tetragonal Ti2RuNiBi2 (space group I-42d), keeping the Zr2RuNiBi2 lattice by HLE17 -> calculated smallest valence-to-conduction band gap at the same k-point 0.440 eV
C6H6N2O4S (space group Cc), +1.5% shear strain between [001] and [010] by revM06 -> calculated smallest valence-to-conduction band gap at the same k-point 5.726 eV
trigonal GeSi5 (space group P-3m1) by HSEsol -> calculated smallest valence-to-conduction band gap at the same k-point 1.720 eV
orthorhombic Ga4AlP2As3 (space group Imm2) by HSE12s -> calculated smallest valence-to-conduction band gap at the same k-point 1.996 eV, median of the optical transition energies 5.114 eV
monoclinic Ag2Al2S3Te (space group C2), +1.6% uniaxial deformation along [001], cell otherwise fixed by PBE0 -> calculated smallest valence-to-conduction band gap at the same k-point 3.294 eV
tetragonal SiS2, under 1.5 GPa by DFT-HSE06 -> calculated smallest valence-to-conduction band gap at the same k-point 4.134 eV, hole effective mass (harmonic mean over directions) 1.032 m_0
orthorhombic Y3GaO6 (space group Cmc2_1), under 2.5 GPa by DFT-HSE06 -> calculated smallest valence-to-conduction band gap at the same k-point 5.600 eV, median of the optical transition energies 11.01 eV; vs measured: Y3GaO6 (Cmc21) at ambient pressure: band gap 5.49 eV (powder, UV-visible absorption)
CdSbO2F (space group P21/m), +2% uniaxial strain along [010], other dimensions held by HSE06+D3 -> calculated smallest valence-to-conduction band gap at the same k-point 3.176 eV, hole effective mass (harmonic mean over directions) 0.859 m_0, strain energy 2.639 meV atom⁻¹, stress along the uniaxial loading direction (positive for tension) 2.986 GPa
orthorhombic Ta3N5 by DFT-r2SCAN -> calculated smallest valence-to-conduction band gap at the same k-point 1.816 eV
Ge2SSe3, sheet by HSE03 -> calculated smallest valence-to-conduction band gap at the same k-point 0.630 eV
rhombohedral HfHgS2 (space group R-3m) by DFT-HSE06 -> calculated smallest valence-to-conduction band gap at the same k-point 0.811 eV
triclinic C9H7As3 (space group P-1), under 4 GPa by CAM-B3LYP -> calculated smallest valence-to-conduction band gap at the same k-point 3.497 eV